DFT results

monoclinic Cd4 S6 Sn1 [Cc]; HSE; calculated lowest direct band-gap energy E_dir 2.235 eV
monoclinic F11 Fe1 K1 Zr2 [C2/m]; PBE+U; calculated band gap on the k-point mesh, which may exceed the true gap (0 if below 0.1 eV) 4.01 eV
51R-SiC; PBE0+D3(BJ)-ATM; calculated E_gap 3.63 eV; vs experiment: SiC (4H, P63mc): band gap = 3.23 eV (indirect)
β-SnSe; GGA-PBE (remark: doubtful: the k-points may have missed a band edge, or a crossing of bands); calculated E_gap 0.34 eV; vs experiment: SnSe (orthorhombic Pnma layered): band gap = 0.86 eV (300 K, earlier reports)
rhombohedral Al1 Co1 [R-3m], +0.5% equibiaxial strain in (0001); MEAM (force field); strain energy Es 0.318 meV per atom; mean in-plane normal stress in the tension-positive convention 0.789 GPa
rhombohedral Bi1 Fe1 O3 [R3m], at p = 16 GPa; r²SCAN; mean density of states in a window of roughly ±0.2 eV centred on EF 0.401 states/eV per atom; spin polarization P close to the Fermi level -53.33 %; max. atomic spin moment ms 3.112 μ_B; vs experiment: Bi1 Fe1 O3 (rhombohedrally distorted perovskite, R3c) at ambient pressure: ordered moment = 4.11 μB (single crystal, for Fe)
Cd2ZnSeTe2 [P3m1], +0.8% biaxial strain in the (10-10) plane; PBE0@PBE; calculated E_gap 1.45 eV
monoclinic Ag2 Ni1 O7 P2 [C2/c]; PBE+U; formation energy -1.90 eV/atom
hexagonal La2O3, [1-100], [11-20] shear strain component = +2.25%; r²SCAN; calculated E_gap 4.21 eV; vs experiment: unstrained La2O3 (P-3m1): band gap = 5.34 eV (optical spectra)
Mo1 S1 Se1, freestanding sheet; GGA-PBEsol; average in-plane Young's modulus of the sheet 123.3 N/m
orthorhombic Ge1 Na2 Zn1 [Cmcm], [010], [100] shear strain component = +2.4%; r²SCAN (remark: doubtful); mean density of states in a window of roughly ±0.2 eV centred on EF 0.062 states/eV per atom
Cd3B2Pb3C2 [P-6m2], at 16 GPa; SCAN; mean density of states in a window of roughly ±0.2 eV centred on EF 0.297 states/eV per atom
Nb; SevenNet-l3i5 (machine-learned potential); cell volume per atom 18.3 Å³ per atom; vs experiment: volume = 17.98 Å³/atom (diffraction)
trigonal C4 Nb3 Zr3 [P3m1]; PET-OMat-S (machine-learned potential); formation energy -0.55 eV/atom
orthorhombic O4 Pb1 Ru1 [Cmmm]; vdW-DF-cx; formation energy -0.96 eV/atom
orthorhombic Cu1 Rb1 S3 Th1 [Cmcm]; GGA-PBEsol; incompressibility 34 GPa
trigonal ordered Sc0.5Ga0.5N [P3m1], +1% equibiaxial strain in (11-20); GGA-PBE; strain energy Es 1.858 meV per atom; mean in-plane normal stress in the tension-positive convention 2.370 GPa
ZrAg5Sn2 [Pmm2], +2% biaxial strain in the (100) plane; GGA-PBEsol; cell volume per atom 19.2 Å³ per atom
orthorhombic Pb1 S1 Se1 Sn1 [Amm2], uniaxial strain ∥ [100]: -3%; rev-vdW-DF2 (remark: doubtful: the result may have an error that comes from the set-up or the analysis); electron band mass 0.21 m_e
SnGe3Si2N8 [Pm]; GGA-PBE; directionally averaged hole effective mass (harmonic mean) 2.475 m_e
trigonal Al1 Cu2 O4 Sc1 [P-3m1]; GGA-PBE (remark: doubtful); incompressibility 146 GPa
tetradymite-type Sb2SeTe2, uniaxial strain ∥ [11-20]: +1.5%; SevenNet-0+D3(BJ) (machine-learned potential); strain energy Es 0.719 meV per atom; uniaxial normal stress (compression negative) 0.518 GPa
rhombohedral ordered BaS0.5Te0.5 [R-3m], -1.5% equibiaxial strain in (0001); GGA-PBEsol; lowest optical phonon frequency at Γ (imaginary shown as negative) 73.25 cm⁻¹
Cd2SSe [P3m1]; GGA-PBE; calculated E_gap 0.68 eV